crystal, space group, case, theory, remark, volume [Å³ per atom], lab value
In3Al3As4P2, Cm, -, DFT-PBEsol, -, 24.4, -
MgCoNi3O8, R-3m, -, PET-OMAD-S (machine-learned potential), -, 10.0, -
HfZr2CoNi2Al3, Amm2, biaxially strained by -1% in the (001) plane, r2SCAN+SOC, -, 15.5, -
Ni2C, P42/mnm, -, MACE-MPA-0 (machine-learned potential), -, 9.4, -
Pb5ZnSe3Te3, P3m1, -, DFT-HSE06, -, 30.7, -
Mg3Be2Se2Te3, Imm2, -, MACE-MPA-0 (machine-learned potential), -, 26.7, -
CdZn3O4, P-4m2, -1.5% biaxial strain in the (001) plane, CHGNet 0.3.0 (machine-learned potential), -, 13.4, -
W2CoAl3, R-3m, biaxially strained by +3% in the (0001) plane, EAM (force field), doubtful: it relaxed to a cell whose proportions differ from the given one's by over 8%, 15.8, -
ScPd6Te, P4/mmm, -, r2SCAN+SOC, -, 16.2, -
In5PAs3Sb, Imm2, -, DFT-r2SCAN, -, 29.2, -
CdGa2O4, P-42m, -, MACE-MPA-0 (machine-learned potential), -, 14.7, -
BaSiO3, P212121, biaxially strained by -1.2% in the (100) plane, DFT-PBEsol, -, 15.5, -
36H-SiC, -, -, PET-OMAD-S (machine-learned potential), -, 10.4, volume = 10.33 Å³/atom (diffraction)
C13H16Ru, P-1, at 6 gigapascals, vdW-DF3-opt2, -, 6.7, "C13H16Ru (P-1) at ambient pressure: volume = 8.54 Å³/atom (100 K, diffraction)"
Ru2HfVN4, R3m, -, DFT-PBEsol, -, 10.0, -
Zr3Mo13, Amm2, -, DFT-PBEsol, -, 16.2, -
Na5AgAs2S8, Pm, -, PET-OMAD-S (machine-learned potential), -, 25.4, -
beta-W-type Nb3In, -, biaxially strained by +1% in the (001) plane, PET-OMAD-S (machine-learned potential), -, 18.4, unstrained Nb3In (Pm-3n): volume = 18.64 Å³/atom (diffraction)
Mn2Ir, C2/m, -, DFT-r2SCAN, -, 11.8, -
SrNb2O6, P-31m, -0.8% biaxial strain in the (0001) plane, DFT-HSE06, -, 14.3, unstrained SrNb2O6 (P21/c): volume = 13.18 Å³/atom (diffraction)
C6H4N2O4, P21/c, at 3 gigapascals, r2SCAN+D3(BJ), -, 8.9, C6H4N2O4 (P21/c) at ambient pressure: volume = 10.42 Å³/atom (diffraction)
Mn2B, I4/mcm, biaxially strained by +1.5% in the (001) plane, DFT-r2SCAN, -, 8.7, unstrained Mn2B (I4/mcm): volume = 9.29 Å³/atom (diffraction)
Ni2AuAgIn4, P2/m, -, WC, -, 19.4, -
Hf6ZrTiN2, I4/mmm, -, PET-OMat-S (machine-learned potential), -, 18.0, -
MgCd2Sn2O5, Cm, -, DFT-PBEsol, -, 15.5, -
K2O, R-3m, -, SevenNet-0 (machine-learned potential), -, 29.1, K2O (Fm-3m): volume = 22.22 Å³/atom (diffraction)
PdFe5B2, Immm, -, DFT-PBEsol, -, 10.2, -
LiGaTe2, I4/mcm, -, DFT-r2SCAN, -, 27.2, -
Pd2AuTe6, P-31c, -, DFT-r2SCAN, -, 25.3, -
BaNbAs2O8, P-3m1, -, MACE-MPA-0 (machine-learned potential), -, 16.8, -
C10H6N4O4, Fmmm, at 0.5 gigapascals, r2SCAN+D3(BJ), -, 9.2, "C10H6N4O4 (Fmmm) at ambient pressure: volume = 9.86 Å³/atom (293 K, diffraction)"
Li2CuSbS4, Pc, biaxially strained by -2% in the (001) plane, DFT-PBEsol, -, 20.4, -